Simulation summary

Cu1 Ta1 (P4/nmm, No. 129)
functional: r2SCAN meta-GGA
V/N: 15.0 Å^3/atom

Ba2 O6 Ti1 Zr1 (Fm-3m, No. 225), under an applied pressure of 20 GPa
functional: PET-OMAD-S (machine-learned potential)
V/N: 12.2 Å^3/atom

TiAl2 (P-3m1)
functional: DFT (PBE)
density of states N(E) averaged over approximately EF ± 0.2 eV: 0.948 states/eV per atom

wurtzite GaSb
functional: PBE+D3(BJ)
V/N: 28.7 Å^3/atom

O10 P1 Sb2 Ta1 (Amm2, No. 38)
functional: DFT (PBE)
remark: doubtful
directionally averaged hole effective mass (harmonic mean): 2.240 m_e

Ba2 Nb1 O6 Zr1 (P4/mmm, No. 123)
functional: vdW-DF-C09
V/N: 14.2 Å^3/atom

P2 Si1 Zn1 (Pmm2, No. 25)
functional: DFT (PBE)
volumetric mass density: 3.338 g/cm^3
average nearest-neighbor distance ⟨dNN⟩: 2.312 angstrom
measured: P2 Si1 Zn1 (I-42d): density 3.39 g/cm³ (X-ray)

RuCoAl (Cmcm), +3% biaxial strain in the (001) plane, other dimensions held
functional: SevenNet-0 (machine-learned potential)
E_strain: 27.14 meV atom⁻¹
⟨σ∥⟩ (tension positive): 10.35 GPa

Al1 Ga1 (Cm, No. 8), [001]–[010] shear strain: +4.5%
functional: rev-vdW-DF2
density of states N(E) averaged over approximately EF ± 0.2 eV: 0.389 states/eV per atom

CdHfAs2O8 (I-4m2), -2.4% biaxial strain in the (001) plane, other dimensions held
functional: DFT (PBEsol)
calculated Eg: 2.77 eV

S1 Se1 W1, nanosheet, in-plane εxx = εyy = +2%
functional: DFT (PBE)
calculated lowest direct band-gap energy E_dir: 1.459 eV

chalcostibite-type CuSbSe₂
functional: B3LYP
calculated lowest direct band-gap energy E_dir: 1.884 eV

Al2S2Se (P-3m1)
functional: RPBE
remark: doubtful
average electron effective mass: 0.26 m_e

As1 Nb2 P1 (Cm, No. 8)
functional: PET-MAD-S 1.6 (machine-learned potential)
energy relative to the ordered Cc structure: 5.957 meV atom⁻¹

TaSnTe4, sheet, +1% biaxial strain in its plane
functional: RPBE+SOC
workfunction: 4.81 eV

Ge4 Se1 Te3 (R3m, No. 160)
functional: PET-OMat-S (machine-learned potential)
elastic stiffness coefficient c44: 24.88 GPa
Poisson's ratio νH in the Hill approximation: 0.244
longitudinal sound velocity vl (polycrystalline): 3.035 km s⁻¹
transverse wave speed cT in a polycrystalline solid: 1.766 km s⁻¹
θD from elastic constants: 193.3 K

Bi2 Ge1 Te4, nanosheet
functional: HSE06 hybrid DFT
calculated Eg: 0.74 eV

In2 N5 Sc2 Y1 (Amm2, No. 38)
functional: DFT (PBE)
average electron effective mass: 0.31 m_e

wurtzite InN
functional: GFN1-xTB (tight binding)
polycrystalline shear modulus in the Voigt-Reuss-Hill approximation: 28.56 GPa
aggregate Young's modulus Y (VRH): 76.25 GPa
elastic stiffness coefficient c11: 118.8 GPa
elastic stiffness coefficient c12: 56.99 GPa
elastic stiffness coefficient c13: 52.35 GPa
elastic stiffness coefficient c33: 131.1 GPa
measured: C12 104 GPa (wurtzite, 300 K); InN (P63mc): C11 225 GPa (film, grazing-incidence inelastic x-ray scattering), C13 108 GPa (film, grazing-incidence inelastic x-ray scattering), C33 265 GPa (film, grazing-incidence inelastic x-ray scattering)

Ba1 Cd2 S3 (Cmmm, No. 65)
functional: PET-OMat-S (machine-learned potential)
V/N: 29.0 Å^3/atom

I3 P3 Zr2 (Pm, No. 6)
functional: RPBE
density of states N(E) averaged over approximately EF ± 0.2 eV: 0.206 states/eV per atom

O6 Pb2 Sn1 Zr1 (Fm-3m, No. 225)
functional: r2SCAN meta-GGA
heat of formation: -2.17 eV/atom

Cu3 Pd3 Si2 (Pmmm, No. 47)
functional: SevenNet-l3i5 (machine-learned potential)
lowest zone-center optical phonon frequency (negative if imaginary): -25.46 1/cm

Al1 Mo1 Ti2 (Fm-3m, No. 225)
functional: DFT (PBEsol)
lowest zone-center optical phonon frequency (negative if imaginary): 167.7 1/cm

Hf1 Nb3 Si4 (Pm, No. 6), uniaxial strain ε = +2.4% along [100]
functional: DFT (PBE)
V/N: 16.1 Å^3/atom

Ge1 O4 Ti1 (Pmmm, No. 47), lattice fixed to that of GeSiO₄
functional: DFT (PBEsol)
average nearest-neighbor distance ⟨dNN⟩: 1.826 angstrom
mean Ti-site bond distance (CN = 6): 1.854 angstrom

cubic BAs
functional: HSE06@PBE
calculated lowest direct band-gap energy E_dir: 4.124 eV
measured: smallest direct gap 4.12 eV (298 K, ellipsometry)

Ba1 Cl1 F1 (F-43m, No. 216)
functional: DFT-LDA
V/N: 25.3 Å^3/atom
measured: Ba1 Cl1 F1 (P4/nmm): volume 23.25 Å³/atom (diffraction)

Eu4Rh3Ga16 (P4/mmm)
functional: PBE+U
lattice parameter a: 6.262 angstrom
c-axis length: 11.49 angstrom

Sc2AlN3 (P-3m1)
functional: DFT (PBEsol)
static dielectric constant κ: 37.6

H4 Na2 Pt1 (I4/mmm, No. 139), (100) biaxial strain, ε = +1.5%
functional: DFT (PBEsol)
average electron effective mass: 0.52 m_e

orthorhombic SiS₂, (001) biaxial strain, ε = +1.6%
functional: SevenNet-0+D3(BJ) (machine-learned potential)
V/N: 24.4 Å^3/atom
measured: unstrained SiS2 (Ibam): volume 24.96 Å³/atom (diffraction)